Calculated properties

1. tetragonal ordered Hf0.5Zr0.5Se2 in P-4m2, tetragonal: GLLB-SC electron effective mass 0.47 m_e
2. cubic ScAlO3 in Pm-3m, cubic: DFT (LDA) V/N 9.2 Å³/atom; vs measured: ScAlO3 (Pnma): volume 9.30 Å³/atom (293 K, diffraction)
3. Al2InGaSe6 in R3: r2SCAN+rVV10 calculated smallest direct gap 0.627 eV
4. SrPbZr2S6 in Pmm2: PET-MAD-S 1.6 (machine-learned potential) V/N 25.8 Å³/atom